Simulation summary

[HSE06] delafossite LaCuO2 in R-3m (remark: without LO-TO splitting): maximum zone-center phonon frequency (no LO-TO splitting) = 643 cm^-1 [expt.: highest zone-centre phonon 652 cm⁻¹ (3-layer polytype, powder, Raman)]